{"formula": "WMoTe4", "sg": "#8", "xc": "r²SCAN", "calculated band-gap energy [eV]": 0.97}
{"formula": "ZnGeN2", "sg": "P21/c", "case": "(010) surface, 12.7 Å film", "expt.": "ZnGeN2 (Pna21): band gap = 3.4 eV (vapor-liquid-solid grown, photoluminescence)", "xc": "HSE06@PBE", "calculated band-gap energy [eV]": 2.91}
{"formula": "ThCl4", "sg": "I41/amd", "case": "(110) surface, 14.9 Å film", "xc": "HSEsol", "remark": "doubtful: the k-points may have missed a band edge, or a crossing of bands", "calculated band-gap energy [eV]": 5.27}
{"formula": "cotunnite-type CaH2", "case": "(010) slab, 3.5 Å thick layer", "xc": "GGA-PBEsol", "calculated band-gap energy [eV]": 3.21}
{"formula": "GaAlO3", "sg": "#9", "case": "(010) slab, 5.6 Å thick layer", "expt.": "GaAlO3 (alloy, R-3c): band gap = 6.45 eV (film, XPS energy-loss onset)", "xc": "HSE06@PBE", "calculated band-gap energy [eV]": 4.93}
{"formula": "Ga2GeSiO7", "sg": "#8", "case": "(010) slab, 8.1 Å thick layer", "xc": "HSE06@PBE", "calculated band-gap energy [eV]": 3.54}
{"formula": "YInN2", "sg": "P4/nmm", "case": "(100) surface, 8.6 Å film", "xc": "DFT-LDA", "calculated band-gap energy [eV]": 0.00}
{"formula": "InGaAlAs3", "sg": "#156", "case": "(11-20) slab, 6.2 Å thick layer", "xc": "HSE06@PBE", "calculated band-gap energy [eV]": 1.03}